Calculated properties

PET-OMat-S (machine-learned potential) predicts that NaLiGa2Se4 (space group C2221) has a lowest zone-center optical phonon frequency (negative if imaginary) of 23.48 1/cm.
HSE06@PBE gives a two-dimensional structure of Se1 Sn1 a conduction band minimum below the vacuum level of 3.26 eV.
r²SCAN predicts that a two-dimensional structure of ordered MoSe₀.₅S₁.₅ (both in-plane lattice constants changed by -1.6%) (remark: doubtful) has an ionization potential of 5.66 eV.
MACE-MPA-0 (machine-learned potential) predicts that Li2FeP2S6 (space group P312) (+0.5% biaxial strain in the (0001) plane) has a cell volume per atom of 19.3 A^3/atom.
PBEsol gives Fe1 Li1 O4 P1 (space group Pnma, #62) (remark: not the ground state) a maximum site-projected spin moment of 3.583 μB. Experimentally, it has an ordered moment of 4.09 μB (olivine, orthorhombic, for Fe, quoted from earlier work).
MACE-MPA-0 (machine-learned potential) gives Co1 Ga1 Re2 (space group Fm-3m, #225) a lowest zone-center optical phonon frequency (negative if imaginary) of 71.62 1/cm.
SevenNet-l3i5 (machine-learned potential) predicts that Ge2 O6 Sn1 Zr1 (space group Amm2, #38) (remark: without LO-TO splitting) has a top zone-centre optical mode of 786 1/cm.
PBEsol predicts that ZrTiSe4 (space group P-4m2) (at 1.5 GPa) has an a-axis length of 4.475 Å, a unit-cell parameter c of 6.463 Å, a calculated density of 5.838 g/cm^3, an average nearest-neighbor distance of 2.603 Å, a shortest Se nearest-neighbour distance of 2.571 Å and a maximum distance from Se to its first-shell neighbors of 3.357 Å.
EAM (force field) gives Ta2 Zr1 (space group I4/mmm, #139) (under uniaxial strain of +1.5% in the [001] direction) a strain energy of 1.567 meV atom⁻¹ and a σ (uniaxial, tension positive) of 1.727 GPa.
PBEsol predicts that L12 Pt₃Fe (space group Pm-3m, #221) (remark: not the ground state) has a C12 of 211.1 GPa, a C44 of 121.4 GPa, a maximum site-projected spin moment of 3.144 μB, a Poisson's ratio (Hill) of 0.331, a longitudinal wave velocity of the polycrystalline aggregate of 4.597 km/s and a transverse sound velocity v_t of the polycrystalline aggregate of 2.312 km/s. Experiment gives Pt3Fe (Pm-3m) an ordered moment of 3.3 μB (for Fe, neutron diffraction).
PBE predicts that a two-dimensional structure of Mo1 Te2 has an a-axis length of 3.566 Å, an average nearest-neighbor distance of 2.743 Å, a z_max − z_min of the atomic positions of 3.624 Å, a shortest Mo nearest-neighbour distance of 2.743 Å and a maximum distance from Mo to its first-shell neighbors of 2.743 Å.
LDA gives rhombohedral double perovskite Ba₂BiTaO₆ (ε_biax = +2% in the (0001) plane) (remark: doubtful) a harmonic average of the effective mass of holes over crystal directions of 0.466 m₀.